{"compound": "ReMo₂NbS₈", "space_group": "Imm2", "system": "biaxially strained by +0.75% in the (010) plane", "method": "PBE+D3(BJ)", "V/N [Å3/atom]": 18}
{"compound": "GaIn₃Se₄", "system": "freestanding sheet", "method": "DFT (PBEsol)", "theoretical bandgap [eV]": 1.6}
{"compound": "rhombohedral FeBiO₃", "space_group": "R3c", "system": "(0001)-plane biaxial strain: +3.6%, cell clamped out of plane", "method": "DFT (PBEsol)", "avg. NN distance rNN [angstrom]": 2.026, "shortest Fe nearest-neighbour distance [angstrom]": 1.961, "d_max from Fe to its first coordination shell [angstrom]": 2.188}
{"compound": "Cd₃Mg₂O₅", "space_group": "Imm2", "method": "SevenNet-0 (machine-learned potential)", "V/N [Å3/atom]": 15}
{"compound": "AlGa₂As₂P", "space_group": "I-4m2", "method": "DFT (PBE)", "remark": "doubtful", "εs": 14}
{"compound": "Nb₂LiKO₆", "space_group": "R32", "method": "revPBE", "theoretical minimum direct band gap [eV]": 2.022}
{"compound": "NbAlN2", "space_group": "P-3m1", "system": "-1.2% biaxial strain in the (0001) plane", "method": "MACE-MPA-0 (machine-learned potential)", "elastic strain energy [meV atom⁻¹]": 5.836, "mean in-plane stress σ∥ (positive = tensile) [GPa]": -8.069}
{"compound": "Bi₂Pt₂ZrSr", "space_group": "R3m", "method": "DFT (PBEsol)", "V/N [Å3/atom]": 25}
{"compound": "beta-Ta₂N", "system": "uniaxially strained by +1.2% along [0001]", "method": "DFT (PBE)", "remark": "doubtful", "elastic strain energy [meV atom⁻¹]": 1.793}
{"compound": "Ni₂PdSi₃", "space_group": "P4mm", "method": "TPSS", "remark": "doubtful: it includes the strain energy of another functional's geometry", "enthalpy of formation [eV per atom]": -0.5}
{"compound": "HfSi₅N₈", "space_group": "R-3m", "method": "GFN1-xTB (tight binding)", "minimum optical phonon frequency ω_min at the Γ point (imaginary modes negative) [cm^-1]": 136.7}
{"compound": "NbTi3O8", "space_group": "C2/m", "system": "+1.2% biaxial strain in the (001) plane", "method": "GFN1-xTB (tight binding)", "V/N [Å3/atom]": 10}
{"compound": "Be₂HgS₃", "space_group": "P6₃mc", "method": "RPBE", "remark": "doubtful", "elastic stiffness constant C11 [GPa]": 38.17, "elastic stiffness constant C12 [GPa]": 45.15, "elastic stiffness constant C13 [GPa]": 25.09, "elastic stiffness constant C33 [GPa]": 174.0, "elastic stiffness constant C44 [GPa]": 20.55}
{"compound": "Al₂LuLaO₆", "space_group": "P4/nbm", "method": "DFT (PBEsol)", "mass density [g/cm3]": 7.457, "avg. NN distance rNN [angstrom]": 1.973, "lattice parameter a [angstrom]": 5.249, "unit-cell edge length c [angstrom]": 7.498, "⟨dNN⟩ (Lu site, 12-fold coordination) [angstrom]": 2.606}
{"compound": "MgCdB2C2", "space_group": "Pmm2", "method": "PET-OMat-S (machine-learned potential)", "remark": "doubtful: it relaxed to a cell whose proportions differ from the given one's by over 8%", "enthalpy of formation [eV per atom]": 0.3}
{"compound": "Zn₄MgO₅", "space_group": "Cm", "system": "(100)-plane biaxial strain: +1%, cell clamped out of plane", "experimental value": "Mg0.2Zn0.8O (wurtzite, P63mc): band gap = 3.58 eV (film, 300 K, UV-Vis transmittance and reflectance)", "method": "HSE06@PBE", "theoretical bandgap [eV]": 2.9}